With r²SCAN+rVV10, we obtain for GaLiGe2Si5As2 (P21/m) a B0 of 64 GPa.

With r²SCAN+rVV10, we obtain for LiAlSiS4 (I-4) a B0 of 38 GPa.

With r2SCAN meta-GGA, we obtain for V3Hg2AgSr2O12 (I41/acd) a B0 of 91 GPa.

Calculations on CoNiP4 (P21212) with GGA-PBEsol yield a B0 of 174 GPa.

With r2SCAN meta-GGA, we obtain for the calcium gallium oxide CaGa2O4 (Pnma) a B0 of 128 GPa.

With r2SCAN meta-GGA, we obtain for YBO3 (R-3c) a B0 of 147 GPa. In the lab, YBO3 (monoclinic pseudo-vaterite, C2/c) shows a bulk modulus of 164 GPa (high-pressure powder XRD).

With r2SCAN meta-GGA, we obtain for the bismuth rhenium oxide BiReO4 (Cmcm) a B0 of 148 GPa.

With r2SCAN meta-GGA, we obtain for the zirconium aluminum carbide Zr3Al3C (Fd-3m) a B0 of 135 GPa.